First-principles data

monoclinic Co3Pt2PdO6 [C2/m], -1.2% equibiaxial strain in (001); PET-OMat-S (machine-learned potential); energy relative to the unstrained structure: 3.432 meV per atom; mean biaxial stress (tension positive): -4.486 GPa
orthorhombic AlScYN3 [Imm2], +2.4% uniaxial deformation along [001]; GGA-PBE; calculated energy gap: 0.41 eV
monoclinic Al2S3 [Cc]; GGA-PBEsol (remark: without LO-TO splitting); maximum zone-center phonon frequency (no LO-TO splitting): 497 1/cm
rhombohedral GaB3As4 [R3m]; LDA; N(E) within ~0.2 eV of EF: 0.077 states/eV per atom
Sr2MgWO6 [I4/m], -1% biaxial strain in the (001) plane; GGA-PBEsol (remark: doubtful); hole eff. mass (directional harmonic avg.): 1.939 mₑ
rhombohedral GaAlNAs [R3m]; GGA-PBEsol; E_form: -0.29 eV/atom
TiSiO4 [P-6m2], +3% uniaxial strain along [1-100]; GGA-PBEsol; calculated energy gap: 3.97 eV
orthorhombic Be3HgS2Se2 [Pmm2]; r²SCAN; volume per atom: 18.4 A^3/atom
rhombohedral Bi2MnTe4 [R-3m], -4.5% uniaxial deformation along [11-20]; r²SCAN; maximum local spin moment: 4.320 μ_B [lab value: unstrained Bi2MnTe4 (R-3m): ordered moment = 4.04 μB (for Mn, 10 K, neutron powder diffraction)]
hexagonal MoTa3Te8 [P-6m2]; rev-vdW-DF2 (remark: doubtful); N(E) within ~0.4 eV of EF: 0.591 states/eV per atom
orthorhombic NiCoB [Ima2], -0.8% equibiaxial strain in (001); GGA-PBEsol; net magnetization: 0.09 μB per atom
trigonal ordered CdTe0.25S0.25Se0.5 [P3m1], +1.5% equibiaxial strain in (0001); GGA-PBEsol; ε⊥ (normal to the (0001) plane): -1.387 %
tetragonal InBP2 [P-4m2]; PBEsol+D3(BJ); E_form: 0.06 eV/atom
TaMoS4 [P-6m2], -3.6% biaxial strain in the (0001) plane; PBE+D3(BJ); cell length a: 3.111 Å; cell parameter along the c axis: 12.12 Å; ρ: 6.625 g/cm³; avg. NN distance rNN: 2.409 Å; d_min(Mo–first shell): 2.390 Å; longest center-to-vertex distance in the Mo coordination polyhedron: 2.390 Å
orthorhombic CoPtSi2 [Pmc21], -2.4% uniaxial deformation along [100]; GGA-PBE; volume per atom: 13.4 A^3/atom
orthorhombic CuSiO3 [Pmn21], 1.5 GPa; LDA; calculated energy gap: 0.00 eV [lab value: CuSiO3 (dehydrated dioptase, R-3) at ambient pressure: band gap = 3.52 eV (powder, 300 K, UV-VIS reflectance)]
In2SeS, sheet; LDA; hole eff. mass (directional harmonic avg.): 3.212 mₑ
ordered In0.5Ga0.5S0.5Se0.5, 2D form; HSE06@PBE; calculated energy gap: 2.17 eV
triclinic ReSb4 [P-1], +0.5% equibiaxial strain in (100); GGA-PBEsol; calculated energy gap: 0.00 eV
TaN [P-62m]; GGA-PBE; N(E) within ~0.2 eV of EF: 0.099 states/eV per atom
cubic CuCl2 [Fm-3m]; PBE+D3(BJ); volume per atom: 18.9 A^3/atom [lab value: CuCl2 (C2/m): volume = 21.92 Å³/atom (diffraction)]
Co2Cu [I4/mcm]; GGA-PBEsol (remark: doubtful: it includes the strain energy of another functional's geometry); E_form: 0.44 eV/atom
InGa2PBi2 [I-4m2], -1.5% biaxial strain in the (001) plane; GGA-PBEsol (remark: doubtful: the average over energy may be far from the value at the Fermi level itself, and can even change the other way); N(E) within ~0.2 eV of EF: 0.170 states/eV per atom
orthorhombic PdPtFe2 [Pmmm]; RPBE; E_form: -0.20 eV/atom